MgSnP2 (I-42d) (temperature: 300, grain: 20, mass of: Mg, mass: 112.4) was studied in Boltzmann equation in r²SCAN+rVV10, with Mg's mass set to 112.4, where its mean phonon thermal conductivity κph for 20 nm grains at 300 K from the Boltzmann transport equation with r2SCAN force constants and an altered mass for one atomic species equals 3.36 W m⁻¹ K⁻¹.
Within r²SCAN+U, SrCu(SO3)2 (C2/c) is found to have a crystallographic density Dx of 3.68 g/cm3 and an energy relative to competing phases of 163 meV/atom.
Within r²SCAN+U, Tl2V3O8 (P4bm, tetragonal) (remark: without LO-TO splitting) is found to have a highest phonon wavenumber at q = 0 (without LO–TO splitting) of 1009 1/cm.
CaSn2O3 (Pnma) was studied in r²SCAN+rVV10, where its average volume per atom equals 17.9 Å^3/atom.
Zr3N (P6322, hexagonal) was studied in DFT-r2SCAN, where its calculated energy band gap equals 0.00 eV.
Sc3AgS (Pnma, orthorhombic) was studied in DFT-HSE06, where its calculated energy band gap equals 0.00 eV.
Ge2Te3 (C2/m, monoclinic) was studied in DFT-r2SCAN, where its modulus of elasticity in shear equals 5 GPa and its elastic modulus equals 12 GPa.
ilmenite-type sodium metabismuthate was studied in DFT-HSE06, where its calculated energy band gap equals 2.79 eV. Experiment gives it an optical gap of 2.6 eV (at an unstated temperature).